DFT results

With r²SCAN, we obtain for monoclinic Li2Au2SeS (space group C2/m, #12) (2/2 superlattice) a formation energy of -0.74 eV/atom.

With PET-OMat-S+D3(BJ) (machine-learned potential), we obtain for wurtzite HgTe a shear modulus (Hill average) of 12.98 GPa, a Young's modulus (Hill average) of 35.23 GPa, an elastic constant C11 of 59.30 GPa, an elastic constant C12 of 35.74 GPa, an elastic constant C13 of 27.05 GPa and an elastic constant C33 of 70.58 GPa. Experiment gives HgTe (F-43m) a shear modulus of 14.7 GPa and a Young's modulus of 39.4 GPa (290 K, Hill average from single-crystal stiffnesses).

With PET-OMat-S (machine-learned potential), we obtain for cubic W-Co-Cu compound WCo4Cu (space group F-43m, #216) a shear modulus (Hill average) of 90.50 GPa, a Young's modulus (Hill average) of 237.6 GPa, an elastic constant C11 of 314.6 GPa, an elastic constant C12 of 159.6 GPa, an elastic constant C44 of 100.3 GPa and a highest zone-centre vibration of the computed cell of 427.5 cm⁻¹.

With AM05, we obtain for TaCr2 (space group Fd-3m) a density of states within about 0.4 eV of the Fermi level of 1.071 states/eV per atom.

Calculations on tetragonal iron cobalt zinc silicide (Fe2Co4ZnSi) (space group P4/mmm, #123) (1/1 superlattice) with HISS yield a density of states within about 0.4 eV of the Fermi level of 0.377 states/eV per atom, a spin polarisation near the Fermi level of -39.56 % and a largest spin moment on one atom of 3.227 μB.

With SOGGA, we obtain for monoclinic Co-Ni-Pt compound Co4NiPt (space group P21/m, #11) (4/4 superlattice) a magnetic moment of 1.30 μB/atom.

With vdW-DF3-opt2, we obtain for orthorhombic PdTeS (space group P212121, #19) (remark: doubtful: it includes the strain energy of another functional's geometry) a formation energy of -0.28 eV/atom.

Calculations on 3R-WS2 (space group R3m) with SCAN (remark: doubtful: it includes the strain energy of another functional's geometry) yield a formation energy of -0.85 eV/atom. Experiment gives WS2 (P63/mmc) a formation enthalpy of -259.4 kJ/mol, or -0.8962 eV/atom (thermochemical tables).